Simulation summary

Q: What does r2SCAN+D3(BJ) give for C2H9N11O8 [C2/c]?
A: The lowest zone-centre optic mode frequency (negative when imaginary) is 31.98 cm^-1.

Q: What does DFT (r2SCAN) give for Al₂SnS₄ [Cmcm]?
A: The heat of formation is -0.91 eV per atom.

Task: estimate the DFT (r2SCAN) result for Sr₄Li₃AgTe₄F₄ [I-42m] (uniaxially strained by -3% along [110]).
Answer: strain-induced change in total energy 4.962 meV atom⁻¹ and σ_uniaxial (tensile > 0) -2.299 GPa

Q: What does HSE06+D3 give for C4Br4S3 [P-1]?
A: The longest S bond length in the first coordination shell is 1.727 Å.

Q: What does DFT (PBEsol) give for SrIn₂SnO₆ [R-3] (under biaxial strain of +1% in the (0001) plane, other dimensions fixed) (remark: doubtful)?
A: The directional harmonic mean hole mass ⟨1/m_h*⟩⁻¹ is 2.448 m0.

Task: estimate the DFT (r2SCAN) result for Be₃CdHg₃S₇ [R3m].
Answer: heat of formation -0.57 eV per atom

Q: What does rMS-RPBEl give for L12 TiPt₃ (uniaxially strained by -1% along [001])?
A: The average DOS within approximately ±0.2 eV of the Fermi level is 0.359 states/eV per atom, the avg. Fermi velocity v_F is 2.898 10⁵ m/s, the strain-induced change in total energy is 1.052 meV atom⁻¹ and the σ_uniaxial (tensile > 0) is -2.346 GPa.

Q: What does HISS give for Au₈Zn₂Ga [C2/m]?
A: The average DOS within approximately ±0.4 eV of the Fermi level is 0.228 states/eV per atom.

Q: What does DFT (r2SCAN) give for Nb₅Ir₇ [Pmm2] (uniaxially strained by +2.4% along [010])?
A: The cell volume per atom is 15.8 Å³ per atom.

Task: estimate the rev-vdW-DF2 result for W2VTaS8 [Imm2].
Answer: heat of formation -1.04 eV per atom

Measurements on WO3 (P21/c) find a smallest direct gap of 3.5 eV (direct optical gap, photoelectrochemical).
Task: estimate the hybrid DFT (HSE06) result for tetragonal WO3 [P4/ncc] (remark: doubtful: the cell's symmetry or starting geometry may have kept it from a lower structure).
Answer: computed direct gap E_g,dir 1.712 eV

Q: What does DFT (r2SCAN) give for Pd₂AuMg [P4₂/mmc] (uniaxially strained by +1% along [110])?
A: The cell volume per atom is 16.0 Å³ per atom.

Q: What does DFT (r2SCAN) give for orthorhombic BeSiN2 [Pna21] (-2.4% uniaxial strain along [010], other dimensions held)?
A: The computed VBM–CBM gap is 5.63 eV.

Task: estimate the PET-OMat-S (machine-learned potential) result for ordered HfFeIrIn₀.₅Ga₀.₅ [P-4m2].
Answer: cell volume per atom 15.6 Å³ per atom

Experiment gives Ni3Sn (P63/mmc) at ambient pressure a band gap of 0 eV (metallic, no gap).
Task: estimate the hybrid DFT (HSE06) result for high-temperature cubic Ni₃Sn (at 8 GPa).
Answer: computed VBM–CBM gap 0.00 eV

Task: estimate the DFT (PBEsol) result for CaAl2S4 [I4/m].
Answer: heat of formation -1.36 eV per atom

Q: What does DFT (r2SCAN) give for YZn₂Al [P6₃/mmc] (with the lattice vectors of YPd₂Al)?
A: The elastic constant C33 is 102.7 GPa, the elastic constant C44 is 61.66 GPa, the Poisson's ratio from the Hill-averaged bulk and shear moduli is 0.250, the polycrystalline longitudinal sound velocity is 5.146 km/s, the S-wave velocity of the polycrystalline material is 2.972 km/s and the elastic Debye temperature θ_D is 370.1 K.

Q: What does rev-vdW-DF2 give for Ga6TeSe2S3 [P3m1]?
A: The heat of formation is -0.57 eV per atom.

Experimentally, unstrained Nb3Ge (A15, Pm-3n) has a band gap of 0 eV (a metal, no gap).
Q: What does hybrid DFT (HSE06) give for A15 niobium-germanium (ε_biax = -1% in the (111) plane)?
A: The computed VBM–CBM gap is 0.00 eV.

Q: What does MACE-MPA-0 (machine-learned potential) give for Ag12Sn2BiPb [I4/mmm]?
A: The elastic constant C44 is 17.84 GPa, the Poisson's ratio from the Hill-averaged bulk and shear moduli is 0.394, the polycrystalline longitudinal sound velocity is 2.859 km/s, the S-wave velocity of the polycrystalline material is 1.198 km/s and the elastic Debye temperature θ_D is 147.6 K.

Task: estimate the PET-OMAD-S (machine-learned potential) result for PbCd₆S₃Se₄ [R3m] (remark: without LO-TO splitting).
Answer: highest-frequency Γ mode without LO–TO splitting 241 cm^-1

Q: What does hybrid DFT (HSE06) give for TaSn₃Se₈ [P3m1] (remark: doubtful: it includes the strain energy of another functional's geometry)?
A: The heat of formation is -0.47 eV per atom.

Q: What does RPA@PBEsol give for Ti₂CoMg [F-43m] (remark: doubtful: it includes the strain energy of another functional's geometry)?
A: The heat of formation is 0.17 eV per atom.

Task: estimate the MS-B86bl result for ordered Hf₁.₅Zr₀.₅OTe [P3m1].
Answer: cell volume per atom 17.4 Å³ per atom